DFT results

- LaMnGe (Pmmn), up-down-up-down spin configuration: DFT (PBEsol) lattice constant a 4.170 Å, lattice constant b 4.169 Å, lattice constant c 7.243 Å, density 7.027 g/cm³, mean distance to the nearest neighbour 2.713 Å
- ZrSnSSe3, sheet, +2% uniaxial strain in its plane, at right angles to a shortest lattice vector, other dimensions held: DFT (PBEsol) energy relative to the unstrained cell 2.519 meV/atom, uniaxial stress, positive in tension 0.991 N/m
- MoCo₃Si₄ (R3), under biaxial strain of +3% in the (10-10) plane: DFT (PBEsol) energy relative to the unstrained cell 22.70 meV/atom, mean in-plane stress, positive in tension 9.839 GPa
- Ta₇Pt₆ (R-3m), -1.5% uniaxial deformation along [11-20]: BEEF-vdW calculated band gap 0.00 eV
- TiPdS₂ (P-6m2): DFT (r2SCAN) bulk modulus 97 GPa
- TaMo2W3Al2 (C2), -1.5% biaxial strain in the (001) plane, other dimensions held: DFT (PBEsol) density of states within about 0.2 eV of the Fermi level 0.285 states/eV per atom, energy relative to the unstrained cell 14.12 meV/atom, mean in-plane stress, positive in tension -9.947 GPa
- carborundum (SiC) (P3m1), +2.25% shear, axes [11-20] and [0001]: hybrid DFT (HSE06) mean distance to the nearest neighbour 1.874 Å, shortest distance from C to its first shell of neighbours 1.873 Å, longest distance from C to its first shell of neighbours 1.889 Å
- Fe3PtNi4 (Pmmm), -0.5% uniaxial strain along [100]: DFT (PBEsol) lattice constant a 2.542 Å, lattice constant b 5.037 Å, lattice constant c 7.126 Å, density 10.87 g/cm³, mean distance to the nearest neighbour 2.486 Å, shortest distance from Ni to its first shell of neighbours 2.473 Å
- Ti₂Ni₆B (Fm-3m): TM density of states within about 0.2 eV of the Fermi level 1.374 states/eV per atom
- Ba₂CoOsO₆ (P4/mmm), P4/mmm ordering, 33% unlike pairs: DFT (PBEsol) density 8.189 g/cm³, mean distance to the nearest neighbour 2.094 Å
- Zr₂W₂N₃ (C2/m), -1.6% uniaxial deformation along [100]: MVS calculated band gap 0.00 eV
- C₄Cl₃CoO₄Ge (R3), 1 GPa: r2SCAN+rVV10 (remark: doubtful) hole mass (harmonic mean over directions) 7.391 m_e
- BaMoPO₆ (P312): hybrid DFT (HSE06) (remark: doubtful: it includes the strain energy of another functional's geometry) energy of formation -2.35 eV per atom
- CuGePSe (R3m), under biaxial strain of +0.75% in the (10-10) plane: DFT (r2SCAN) density of states within about 0.2 eV of the Fermi level 0.134 states/eV per atom, energy relative to the unstrained cell 0.860 meV/atom, mean in-plane stress, positive in tension 1.005 GPa
- alpha2-trititanium aluminide, under biaxial strain of -1.2% in the (10-10) plane: SevenNet-0 (machine-learned potential) volume 16.5 Å³ per atom [lab value: unstrained Ti3Al (P63/mmc): volume = 16.72 Å³/atom (300 K, diffraction)]
- NaAlSe₂ (P-3m1): DFT (PBEsol) energy of formation -1.01 eV per atom
- LaCN₂Cl (P2₁/m): DFT-LDA mean electron mass 1.95 electron masses
- Pt₄CoCuAl₆ (I4/mmm), under biaxial strain of -0.5% in the (001) plane: DFT (PBEsol) volume 13.6 Å³ per atom
- SnIBr₂ (C2/m), under biaxial strain of -2% in the (001) plane: r2SCANh calculated band gap 2.90 eV
- ScInGaNiO₆ (R3): DFT (r2SCAN) energy of formation -2.11 eV per atom
- elemental fluorine (F) (R-3m): HSE06+D3 (remark: doubtful: two programs disagree under rVV10) calculated band gap 6.10 eV
- WPd3Rh5 (Imm2): HSEsol density of states within about 0.2 eV of the Fermi level 0.664 states/eV per atom
- CoNi₂In₃ (P-3m1): rVV10 volume 15.9 Å³ per atom
- Ba₂TaO₄ (I4/mmm): DFT (PBEsol) volume 15.7 Å³ per atom